The (110) surface of GeSiO4 (C2221) (10.2 Å film) was studied in PBE, where its calculated energy band gap equals 3.84 eV.

Within LDA, VCu<sub>3</sub>SeS<sub>3</sub> (R3m) is found to have a calculated energy band gap of 0.95 eV.

zinc blende ZnSe was studied in PBEsol, where its calculated energy band gap equals 1.25 eV. As measured, ZnSe (F-43m) has a band gap of 2.67 eV (cubic, 300 K).

Within r²SCAN, ordered Ga<sub>0.5</sub>Al<sub>0.5</sub>As (Pmn2<sub>1</sub>) is found to have a calculated energy band gap of 1.73 eV.

MoZrNa<sub>2</sub>O<sub>6</sub> (R3) was studied in PBE0@PBE, where its calculated energy band gap equals 4.53 eV.

The (100) surface of HgGeSe2 (Pmn21) (3.9 Å film) was studied in PBE (remark: doubtful), where its calculated energy band gap equals 0.26 eV.

A (101) slab of stishovite (SiO<sub>2</sub>) (P4<sub>2</sub>/mnm) (4.5 Å thick film) was studied in HSE06@PBE, where its calculated energy band gap equals 7.15 eV. In the lab, bulk SiO2 (P42/mnm) shows an optical gap of 8.75 eV (single crystal, 290 K, optical absorption threshold).

A sheet of Mo2S3Te was studied in HSE06, where its calculated energy band gap equals 1.99 eV.

Na3LiGa4S8 (P-4) was studied in PBEsol, where its calculated energy band gap equals 2.64 eV.

GaP (R-3m) was studied in PBE0@PBE, where its calculated energy band gap equals 2.07 eV. Experiment gives GaP (cubic, F-43m) a band gap of 2.26 eV (300 K).

α-SnSe (Pnma) was studied in HSE06@PBE, where its calculated energy band gap equals 0.98 eV. As measured, it has a band gap of 0.9 eV (approximate).

TaTiHfN<sub>3</sub> (P3m1) was studied in r²SCAN, where its calculated energy band gap equals 0.00 eV.

Within PBE, Ca2AsBr (P3m1) is found to have a calculated energy band gap of 2.06 eV.

Within HSE06@PBE, ordered Al<sub>0.5</sub>In<sub>0.5</sub>N (P4/mmm) is found to have a calculated energy band gap of 2.42 eV. Experimentally, Al0.5In0.5N (alloy, wurtzite, P63mc) has an optical gap of 2.56 eV (film, sputtered on sapphire, degenerate n-type 10^20-10^21 cm-3, Burstein-Moss shifted).

Within HSE06@PBE, the (010) surface of HfO2 (Pca21) (10.1 Å film) is found to have a calculated energy band gap of 5.24 eV. In experiments on HfO2 (phase not stated), the band gap is 6.0 eV (gate dielectric).

Within HSE06, GaAlO<sub>3</sub> (Pm) is found to have a calculated energy band gap of 4.65 eV. In the lab, GaAlO3 (alloy, R-3c) shows a band gap of 6.45 eV (film, XPS energy-loss onset).